Q: What does GGA-PBEsol give for a (110)-oriented surface of tetragonal AlInN2 in I-42d (8.3 Å film)?
A: The theoretical smallest direct gap is 0.996 eV.
In the lab, Al0.5In0.5N (alloy, wurtzite, P63mc) shows an optical gap of 2.56 eV (film, sputtered on sapphire, degenerate n-type 10^20-10^21 cm-3, Burstein-Moss shifted).

Task: estimate the r2SCAN+rVV10 result for GeBiSbTe4 in R3m.
Answer: lattice constant a 4.297 Å and lattice constant c 41.84 Å

Task: estimate the LDA result for a Nb atom occupying a Hf lattice site (Nb_{Hf}) in rock-salt CHf (6.25% Nb).
Answer: lattice constant a 4.568 Å, mean distance from the doped site to its 6 nearest neighbours 2.254 Å and change in volume per atom -0.670 %

Task: estimate the GGA-PBE result for a 2D form of CdI2-type Se2Sn (3 layers).
Answer: theoretical band gap 0.66 eV
When bulk Se2Sn (P-3m1) is measured, the band gap is 1.02 eV.

Q: What does HSE06@PBE give for a (100)-oriented surface of orthorhombic HfO4Sn in Cmmm (13.7 Å film)?
A: The ionization potential is 8.74 eV.

Task: estimate the GGA-PBE result for the (010) surface of TiTa in Cmmm (9.3 Å film).
Answer: surface energy 2.08 J/m²

Q: What does WC give for zinc-blende GeSn?
A: The density of states within about 0.4 eV of the Fermi level is 0.088 states/eV per atom.

Task: estimate the GGA-PBEsol result for a (100)-oriented surface of orthorhombic GePdPtSi in Pmn2_1 (7.1 Å film).
Answer: surface energy 1.54 J/m²

Q: What does HSE06 give for a (11-20)-oriented surface of hexagonal BiNa6Sb in P-6m2 (10.7 Å film)?
A: The ionization potential is 3.67 eV.

Task: estimate the GGA-PBE result for a Br atom occupying a Se lattice site (Br_{Se}) in a sheet of Se2V (4.17% Br).
Answer: density of states within about 0.4 eV of the Fermi level 0.601 states/eV per atom, spin polarisation near the Fermi level 9.08 % and net spin moment of the cell 7.267 μB

Q: What does GGA-PBE give for diamond-cubic Ge in Fd-3m?
A: The bulk modulus is 62 GPa.
When it is measured, the bulk modulus is 75 GPa (diamond, 300 K).

Task: estimate the GGA-PBEsol result for a (001)-oriented surface of MnP-type GePd (9.3 Å film).
Answer: surface energy 1.44 J/m²

Q: What does PET-MAD-S 1.6 (machine-learned potential) give for the (11-20) surface of GaAl3O6 in R-3 (7.3 Å film)?
A: The surface energy is 1.77 J/m².

Task: estimate the GGA-PBE result for a Sb atom occupying a Zn lattice site (Sb_{Zn}) (site 1 of 2) in trigonal CdS2Zn in P3m1 (1 in 8) (remark: doubtful: it includes the strain energy of another functional's geometry).
Answer: substitution energy 3.12 eV

Task: estimate the r2SCAN+SOC result for WTiCAl in R3m.
Answer: density of states within about 0.4 eV of the Fermi level 0.584 states/eV per atom

Q: What does GGA-PBEsol give for WCoIr in Imma?
A: The mean distance from Ir to its 6 nearest neighbours is 2.461 Å.

Task: estimate the HSE03 result for a sheet of Ge5S7Se3.
Answer: theoretical band gap 0.59 eV

Q: What does LDA give for an As atom occupying an O lattice site (As_{O}) in tetragonal HLaO in P4/nmm (1 in 8) (remark: doubtful)?
A: The net spin moment of the cell is 0.500 μB and the largest spin moment on one atom is 0.297 μB.

Q: What does r²SCAN give for a (11-20)-oriented surface of hexagonal HfN2W in P-6m2 (7.3 Å film)?
A: The surface energy is 2.67 J/m².

Q: What does GGA-PBEsol give for cubic Cs4F12Pb3Sn in Im-3m?
A: The volume is 21.8 Å³ per atom.

Task: estimate the SevenNet-0 (machine-learned potential) result for spinel Co2CuS4.
Answer: volume 15.2 Å³ per atom
As measured, it has a volume of 15.14 Å³/atom (diffraction).

Task: estimate the non-SCC DFTB (tight binding) result for alpha-cristobalite SiO2 in P41212.
Answer: volume 13.5 Å³ per atom
As measured, it has a volume of 14.40 Å³/atom (338 K, diffraction).

Task: estimate the MACE-MPA-0 (machine-learned potential) result for a neutral missing Li atom (V_{Li}) (site 2 of 2) in monoclinic Br8CdLi3Na3 in C2/m (30-atom cell, from the pure elements).
Answer: formation energy 2.88 eV

Q: What does GGA-PBE give for MgZn3O4 in Amm2?
A: The volume is 12.9 Å³ per atom.

Task: estimate the PBE+D3(BJ) result for a sheet of Sc4COCl4 in P2/m (2 layers).
Answer: density of states within about 0.2 eV of the Fermi level 0.308 states/eV per atom

Q: What does HSE06@PBE give for a 2D form of monoclinic Se3TeW2 in C2/m (2 layers)?
A: The theoretical band gap is 1.50 eV.

Q: What does AM05 give for the (010) surface of Fe2Co in Fmmm (9.9 Å film) (remark: doubtful: it includes the strain energy of another functional's geometry)?
A: The surface energy is 3.00 J/m².

Task: estimate the GGA-PBE result for a (110)-oriented surface of tetragonal Na2OSe in P4/mmm (6.2 Å film).
Answer: density of states within about 0.2 eV of the Fermi level 0.973 states/eV per atom

Q: What does revPBE give for orthorhombic Li in Cmcm?
A: The density of states within about 0.4 eV of the Fermi level is 0.465 states/eV per atom.

Task: estimate the GGA-PBEsol result for the (0001) surface of In in P63/mmc (8.1 Å film).
Answer: mean distance to the nearest neighbour 3.271 Å, distance between the film's outermost nuclei 5.316 Å and shortest distance between two atoms 3.271 Å

Q: What does PET-OMat-S+D3(BJ) (machine-learned potential) give for rhombohedral HgTe2Zn in R3m?
A: The volume is 31.6 Å³ per atom.

Task: estimate the GGA-PBE result for a (100)-oriented surface of t-HfO2 (5.3 Å film).
Answer: ionization potential 4.58 eV